Computed values

According to OFR2, KGaH [R-3m] has a V/N of 21 Å^3/atom. At the LDA level, SnSi4C [Imm2] shows a V/N of 18 Å^3/atom. According to optPBE-vdW, HfZr2Ti3Nb3Pd3 [Cmm2] has a V/N of 18 Å^3/atom. At the PET-OMAD-S (machine-learned potential) level, NbW4Mo [Amm2] shows a V/N of 16 Å^3/atom. According to MACE-MPA-0 (machine-learned potential), Sr2Au2ZnSi5 [Amm2] (uniaxial [100] strain of -1%) has a V/N of 20 Å^3/atom. At the r²SCAN+D3(BJ)-ATM level, Sr5ZnO6 [C2/m] shows a V/N of 16 Å^3/atom. According to r2SCAN, SrTaN2 [R-3m] has a V/N of 13 Å^3/atom. Measurements on SiO2 (P3221) find a volume of 12.54 Å³/atom (diffraction). At the PBEsol level, alpha-quartz SiO2 shows a V/N of 13 Å^3/atom. As measured, TiAg (P4/mmm) has a volume of 17.17 Å³/atom (diffraction). According to PBEsol, TiAg [P4/mmm] has a V/N of 16 Å^3/atom. At the PBEsol level, BaSrMgAs2 [Cmc21] (at 1.5 GPa) shows a V/N of 29 Å^3/atom. When unstrained SrO (Fm-3m) is measured, the volume is 17.19 Å³/atom (298 K, diffraction). At the rigid-ion Morse (force field) level, rock-salt SrO [Fm-3m] (+2.4% biaxial strain in the (110) plane) shows a V/N of 18 Å^3/atom. According to SevenNet-l3i5 (machine-learned potential), TiMoGe2Si2 [Amm2] has a V/N of 15 Å^3/atom. At the r²SCAN+SOC level, Al4SiGe3P4 [Cm] shows a V/N of 21 Å^3/atom. Measurements on unstrained TaV2 (Fd-3m) find a volume of 15.29 Å³/atom (diffraction). According to r²SCAN+D3(BJ)-ATM, C15 TaV2 (biaxially strained by +1.6% in the (111) plane) has a V/N of 15 Å^3/atom. According to PBEsol, YPd [Cmcm] has a V/N of 22 Å^3/atom. At the PET-OMat-S+D3(BJ) (machine-learned potential) level, In4Se5S [Cm] (uniaxial [010] strain of +2.4%) shows a V/N of 25 Å^3/atom. According to HSE03, ZrTa2Rh9 [P-3m1] (uniaxial [11-20] strain of -1%) has a V/N of 14 Å^3/atom. Experimentally, TaB2 (P6/mmm) has a volume of 8.81 Å³/atom (diffraction). At the SCAN level, AlB2-type TaB2 [P6/mmm] shows a V/N of 9 Å^3/atom. At the r2SCAN level, TaV5Pd4 [Cmmm] shows a V/N of 14 Å^3/atom. According to SevenNet-0 (machine-learned potential), Zr4GaO2S [P-6m2] has a V/N of 16 Å^3/atom. At the r2SCAN level, AgIn2AsTe2 [I-4m2] shows a V/N of 32 Å^3/atom. As measured, PtSb2 (Pa-3) has a volume of 22.28 Å³/atom (diffraction). According to r2SCAN, PtSb2 [Pnnm] has a V/N of 24 Å^3/atom. At the PET-OMAD-S (machine-learned potential) level, Sr3N2 [R-3c] shows a V/N of 22 Å^3/atom. At the HSE06 level, SrAuP [P-6m2] shows a V/N of 23 Å^3/atom.